First-principles data

At the PBEsol level, neutral V<sub>O</sub> (site 1 of 3) in orthorhombic ordered Zr<sub>0.25</sub>Ti<sub>0.75</sub>O<sub>2</sub> (C222) (36-atom supercell) shows a mean outward shift of the defect site's first shell of neighbours of 0.149 Å and a largest shift of a host atom of 0.185 Å.
According to LDA, As<sub>S</sub> in 2H-molybdenum(IV) sulfide (x_As = 6.25%) has a calculated widest gap near the Fermi level of 0.461 eV and a calculated gap between filled and empty levels of 0.000 eV.
At the LDA level, a sheet of VSe2 (under +1.6% of biaxial strain in its plane) shows a density of states within about 0.4 eV of the Fermi level of 0.629 states/eV per atom, a spin polarisation near the Fermi level of 0.69 % and a largest spin moment on one atom of 0.504 μB.
At the PBEsol level, Nb substituting for Hf in a sheet of HfSeTe (14.3% Nb) (remark: doubtful) shows a work function of 4.88 eV.
According to PBE+D3, Zn2GaAl3O8 (R-3m) (remark: doubtful: it includes the strain energy of another functional's geometry) has a formation energy of -2.47 eV/atom.
According to LDA, a neutral Te vacancy (next to 3 Mo) in MoWS2Te2 (P3m1) (24-atom cell, from the pure elements) (remark: doubtful: it includes the strain energy of another functional's geometry) has a formation energy of 2.44 eV.
According to MACE-MPA-0 (machine-learned potential), a neutral B vacancy (site 1 of 2) in BN (P-6m2) (36-atom cell, B-rich) (remark: doubtful: it includes the strain energy of another functional's geometry) has a formation energy of 7.03 eV.
Measurements on ZrSi2 (Cmcm) find a work function of 4.1 eV. According to PBE, a (110) slab of orthorhombic ZrSi<sub>2</sub> (zirconium disilicide) (Cmcm) (thickness t = 14.3 Å) has a work function of 3.10 eV.
According to r²SCAN, the (110) surface of InAlGaAs3 (C2221) (11.0 Å film) has a calculated smallest direct gap of 0.482 eV.
According to PBEsol, the (100) surface of Co2GeSi (P21) (9.1 Å film) has a work function of 4.47 eV.
At the PBE+D3 level, monoclinic Au<sub>3</sub>Cd<sub>2</sub> (C2/m) (remark: doubtful: it includes the strain energy of another functional's geometry) shows a formation energy of -0.28 eV/atom.
In the lab, ZrSiTe (P4/nmm) shows a volume of 21.66 Å³/atom (295 K, diffraction). According to r²SCAN+D3(BJ), tetragonal ZrSiTe (zirconium silicon telluride) (P4/nmm) has a volume of 22.3 Å³/atom.
In the lab, SnO (P4/nmm) shows an ionisation energy of 4.65 eV (film, p-type, measured in air, photoelectron spectroscopy in air). At the rev-vdW-DF2 level, a nanosheet of alpha-stannous oxide (P4/nmm) (4-layer-thick film) shows an ionization energy of 4.45 eV.
At the PBE level, neutral V<sub>Na</sub> (site 3 of 3) in monoclinic Na<sub>5</sub>AgF<sub>6</sub> (P2/m) (24-atom supercell) shows a calculated widest gap near the Fermi level of 2.922 eV and a calculated gap between filled and empty levels of 0.000 eV.
At the PBEsol level, a (110) slab of tetragonal ordered Mg<sub>0.75</sub>Zn<sub>0.25</sub>O (P4/mmm) (thickness t = 10.6 Å) shows a surface energy of 0.94 J/m2.
In the lab, PbS (Fm-3m) shows an electron affinity of 4.6 eV (300 K). According to HSE06, a (110) slab of galena (lead sulphide) (Fm-3m) (thickness t = 12.5 Å) has an electron affinity of 3.30 eV.
According to PET-MAD-S 1.6+D3(BJ) (machine-learned potential), monoclinic Cd<sub>2</sub>SbPS<sub>6</sub> (Cm) has a shear modulus (Hill average) of 16.90 GPa, a Young's modulus (Hill average) of 42.83 GPa and a Poisson's ratio (Hill average) of 0.267.
At the PBE level, a (100) slab of orthorhombic TiMo<sub>3</sub>CN (Imm2) (thickness t = 8.5 Å) shows a density of states within about 0.2 eV of the Fermi level of 0.788 states/eV per atom.
According to PBE, the (110) surface of zinc-blende AlP (F-43m) (5.8 Å film) has an ionization energy of 5.58 eV.
At the PBE level, a (11-20)-oriented film of Bi (elemental bismuth) (approx. thickness 9 Å, As instead of the outermost Bi) shows a mean distance to the nearest neighbour of 2.611 Å, a height between the outermost atoms of 5.767 Å and a distance from a replaced site to the nearest atom of the rest of the film of 2.852 Å.
At the HSE06@PBE level, trigonal ordered W<sub>0.5</sub>Mo<sub>0.5</sub>Te<sub>2</sub> (P-3m1) shows a calculated widest gap near the Fermi level of 1.113 eV and a calculated gap between filled and empty levels of 1.113 eV.
According to optB88-vdW, the (010) surface of SrHfRu4Si4 (C2/m) (4.1 Å film) (remark: doubtful: it includes the strain energy of another functional's geometry) has a surface energy of 2.01 J/m2.
At the PBE+D3(BJ) level, trigonal PtAsBr (P3m1) shows a lattice constant a of 3.628 Å, a lattice constant c of 5.767 Å, a density of 8.841 g/cm³, a mean distance to the nearest neighbour of 2.559 Å and a mean spacing of the layers of 5.767 Å.
At the HSE06 level, a neutral Zn interstitial in Zn4GeSiO8 (I-4) (28-atom cell) shows a calculated widest gap near the Fermi level of 2.692 eV and a calculated gap between filled and empty levels of 2.692 eV.
At the PBEsol level, a (100) slab of FeB-type titanium monosilicide (Pnma) (thickness t = 6.5 Å) shows a work function of 3.00 eV.
When NbNO (P21/c) is measured, the band gap is 2.1 eV (film). At the HSE06@PBE level, the (010) surface of baddeleyite-type NbNO (P21/c) (10.0 Å film) shows a calculated smallest direct gap of 1.931 eV.
According to PBEsol, a (010) slab of monoclinic cupric fluoride (thickness t = 7.0 Å) (remark: doubtful) has a density of states within about 0.2 eV of the Fermi level of 0.667 states/eV per atom.
At the PBEsol level, a (11-20) slab of trigonal CoNiAs<sub>2</sub> (P-3m1) (thickness t = 3.6 Å) shows a density of states within about 0.2 eV of the Fermi level of 0.555 states/eV per atom.
According to r²SCAN+D3(BJ), monoclinic ScTaS<sub>6</sub> (Pm) has a lattice constant a of 5.059 Å, a lattice constant b of 3.450 Å, a lattice constant c of 8.976 Å, a density of 4.468 g/cm³, a mean distance to the nearest neighbour of 2.284 Å and a β of the conventional cell of 97.14 °.
According to PBE, monoclinic AuAlC<sub>2</sub>N<sub>4</sub> (C2/m) has a lattice constant a of 9.767 Å, a lattice constant b of 3.167 Å and a lattice constant c of 6.372 Å.
At the PBE0 level, I<sub>Br</sub> in rhombohedral ordered CsCl<sub>0.5</sub>Br<sub>0.5</sub> (R-3m) (site fraction 1/7) shows a calculated widest gap near the Fermi level of 5.973 eV and a calculated gap between filled and empty levels of 5.973 eV.
At the PBE level, a (11-20) slab of trigonal MgCd<sub>2</sub>Te<sub>3</sub> (P3m1) (thickness t = 4.7 Å) shows a surface energy of 0.20 J/m2.